Calculated properties

| Formula | Symmetry | measured | Theory | Average volume per atom [Å³ per atom] |
|---|---|---|---|---|
| GePdTi | #189 | volume = 15.52 Å³/atom (293 K, diffraction) | r2SCAN | 16 |
| CrFe$_{2}$Mn$_{5}$ | #139 | - | r2SCAN | 13 |
| Pd$_{7}$S$_{4}$ | #18 | - | r2SCAN | 16 |
| Eu4As2O | I4/mmm | volume = 26.57 Å³/atom (diffraction) | r2SCAN+rVV10 | 25 |
| Na$_{3}$Pa$_{2}$PuTe$_{6}$ | #12 | - | r2SCAN+rVV10 | 32 |
| Ba$_{8}$CaO$_{24}$Sr$_{3}$W$_{4}$ | #2 | - | r2SCAN | 16 |
| AgMnPSr | #129 | - | r2SCAN | 22 |
| C$_{18}$H$_{14}$N$_{4}$ | #2 | volume = 9.94 Å³/atom (100 K, diffraction) | r2SCAN+rVV10 | 10 |
| Al$_{3}$Ce$_{2}$Re | #194 | - | r2SCAN | 20 |
| In$_{17}$Sr$_{2}$ | #166 | - | r2SCAN | 28 |
| Pd$_{3}$Ta$_{2}$ | #139 | - | r2SCAN | 16 |
| Ag$_{2}$Cs$_{2}$S$_{4}$Zr | #21 | - | r2SCAN+rVV10 | 29 |
| F$_{6}$MgNa$_{4}$ | #167 | - | r2SCAN | 12 |
| GaHf$_{4}$Ni | #97 | - | r2SCAN | 19 |
| Y3SiS2 | P-3m1 | - | r2SCAN | 23 |
| Ag$_{2}$AuIn | #119 | - | r2SCAN | 18 |
| C3H5NO3 | P21/c | volume = 9.04 Å³/atom (105 K, diffraction) | r2SCAN+rVV10 | 8 |
| AuGd$_{2}$LaMg$_{3}$Pd$_{2}$ | #38 | - | r2SCAN | 23 |
| F$_{6}$K$_{2}$Pa | #136 | - | r2SCAN | 21 |
| Cl$_{4}$HgSn | #15 | - | r2SCAN+rVV10 | 28 |
| HfK$_{2}$S$_{6}$U$_{2}$ | #12 | - | r2SCAN+rVV10 | 27 |
| Sr2MgPd4As3 | P-4m2 | - | r2SCAN | 20 |
| H$_{6}$Na$_{2}$Si | #225 | - | r2SCAN | 10 |
| Cd$_{2}$Cs$_{2}$SSe$_{2}$ | #12 | - | r2SCAN+rVV10 | 33 |